Calculated properties

According to PBEsol, a Sc substitutional on Zr in cubic ZrNi$_{4}$Zn (F-43m) (1 out of 4) has a density of states within about 0.4 eV of the Fermi energy of 0.674 states/eV per atom.
At the PBE level, the (100) surface of VTaO4 (Cmmm) (6.6 Å film) shows a theoretical band gap of 0.0 eV.
According to PBEsol, LaTaO4 (P2/c) (remark: doubtful: it includes the strain energy of another functional's geometry) has an enthalpy of formation of -3.3 eV per atom.
At the r2SCAN level, the (11-20) surface of HfZrCN (R3m) (9.8 Å film) shows a vacuum work function of 3.1 eV.
At the rSCAN level, a two-dimensional (2D) nanosheet of monoclinic BiSbSeTe$_{2}$ (C2/m) (1-layer slab) shows an ionization energy of 5.3 eV.
At the PBE+D3(BJ) level, a two-dimensional (2D) nanosheet of monoclinic PtSSe (P2$_{1}$/m) (1-layer slab) shows an energy of cleavage of 0.6 J m⁻².
According to PBE, an O substitutional on N in rock salt HfN (Fm-3m) (1 out of 16) has a density of states within about 0.4 eV of the Fermi energy of 0.300 states/eV per atom.
According to LDA, β-PbO (Pbcm) has a harmonic average of the effective mass of holes over crystal directions of 2.162 m₀.
According to vdW-DF-cx, rhombohedral Bi$_{2}$Te$_{3}$ (R-3m) has a theoretical band gap of 0.2 eV. As measured, Bi2Te3 (R-3m) has a band gap of 0.17 eV (rhombohedral tetradymite).
According to MACE-MPA-0 (machine-learned potential), thortveitite-type Cd$_{2}$As$_{2}$O$_{7}$ has an average volume per atom of 15 Å³/atom. Experiment gives Cd2As2O7 (C2/m) a volume of 13.55 Å³/atom (293 K, diffraction).
According to PET-OMat-S (machine-learned potential), Ta2WCN2 (Pm) has an average volume per atom of 11 Å³/atom.
According to PBEsol, rhombohedral ordered Hg$_{0.5}$Zn$_{0.5}$Te (R3m) has a lattice parameter a of 4.438 Å, a unit-cell parameter c of 21.81 Å, a density ρ of 6.979 g/cm3, a mean nearest-neighbour distance of 2.674 Å and a min. internuclear distance of 2.619 Å.